DFT (PBEsol) predicts that GaInP2 in P-4m2 (remark: without LO-TO splitting) has a highest-frequency Γ mode without LO–TO splitting of 355 1/cm. In the lab, GaInP2 (alloy, F-43m) shows a highest zone-centre phonon of 372 cm⁻¹ (infrared transmission).
r2SCAN meta-GGA gives WSiAs in P4/nmm an atomic volume of 15.4 A^3/atom.
PBEsol on HSE06 bands with spin–orbit coupling gives zinc-blende ZnSe in F-43m (+2% biaxial strain in the (001) plane) a directionally averaged electron mobility at 300 K of 762.2 cm²/Vs, an average electron mobility μe parallel to the strain plane at 300 K of 761.2 cm²/Vs, an electron mobility perpendicular to the strained plane at 300 K of 764.3 cm²/Vs, an isotropically averaged hole mobility (T = 300 K) of 99.76 cm²/Vs, a mean μp within the strained plane at T = 300 K of 82.15 cm²/Vs and a hole mobility perpendicular to the strained plane at 300 K of 135.0 cm²/Vs. Experimentally, unstrained ZnSe (F-43m) has an electron mobility of 400 cm²/(V s) (295 K, drift mobility, time of flight). Experimentally, unstrained ZnSe (zincblende, F-43m) has a hole mobility of 28 cm²/(V s) (300 K, intrinsic).
r2SCAN meta-GGA predicts that CaGaSiH in P3m1 (+1.5% (0001) biaxial strain) has an atomic volume of 17.4 A^3/atom. Measurements on unstrained CaGaSiH (P3m1) find a volume of 17.26 Å³/atom (diffraction).